DFT results

crystal; symmetry; functional; volume [Å³ per atom]; lab value
cobalt silicide (CoSi4); P3121, #152; r²SCAN; 13.6; -
chromium tungsten oxide (CrWO4); P21/c, #14; r²SCAN+U; 10.7; -
Ca2Sb2O7; Imma; r²SCAN; 12.7; Ca2Sb2O7 (Fd-3m): volume 12.27 Å³/atom (diffraction)
CoO56P6Pb21V7; R3, #146; r²SCAN+rVV10; 14.2; -
Ca15Ge8SiO32; P1; r²SCAN; 14.4; -
sodium lithium antimonide (NaLi2Sb); Fm-3m, #225; r²SCAN+rVV10; 19.4; -
titanium tin oxide (TiSn4O6); P-421c, #114; GGA-PBEsol; 19.6; -
scandium tin sulfide (Sc2SnS4); Pnma, #62; r²SCAN; 21.6; -